fluorite-type GeO2 | SCAN+rVV10 | volume per atom: 8.9 Å^3/atom; vs lab value: GeO2 (P42/mnm): volume 9.26 Å³/atom (diffraction)
TaCdI4 (space group C2/m) | HSE06+D3(BJ) (remark: doubtful: the cells may be in different spin or electronic states, so their differences needn't come from the stated change) | volume per atom: 31.2 Å^3/atom
InGa3P3Sb (space group P3m1) | MS1 | volume per atom: 23.9 Å^3/atom
AgCu2Al (space group I4/mmm) | DFT-LDA | volume per atom: 13.0 Å^3/atom
monoclinic Ta2Se3 (space group #11), -1% biaxial strain in the (010) plane | DFT (PBEsol) | volume per atom: 19.1 Å^3/atom
orthorhombic FrK3Cl4 (space group #65) | HISS+SOC | volume per atom: 35.0 Å^3/atom
hexagonal IrCu2 (space group #189) | r2SCAN meta-GGA | volume per atom: 12.9 Å^3/atom
hexagonal Ba3As2Bi (space group #189) | vdW-DF3-opt1 | volume per atom: 37.9 Å^3/atom
orthorhombic Sn2Ge7Si (space group #44) | optPBE-vdW | volume per atom: 26.1 Å^3/atom
monoclinic BaSrCdB2O6 (space group #8) | HISS | volume per atom: 12.9 Å^3/atom
cubic Cd4S3O (space group #215) | DFT (PBEsol) | volume per atom: 22.4 Å^3/atom
orthorhombic Ni5Al3 (space group #65), +2% biaxial strain in the (100) plane | HSE06 hybrid DFT | volume per atom: 11.5 Å^3/atom
trigonal In4Al2PSb5 (space group #156) | PET-MAD-S 1.6 (machine-learned potential) | volume per atom: 31.4 Å^3/atom
tetragonal W5MoSi2 (space group #115) | DFT (PBEsol) | volume per atom: 14.6 Å^3/atom
Al2GaB2P5 (space group Cm) | MS1 | volume per atom: 16.6 Å^3/atom
cubic Eu2FeH6 (space group #225) | DFT (PBEsol) | volume per atom: 10.0 Å^3/atom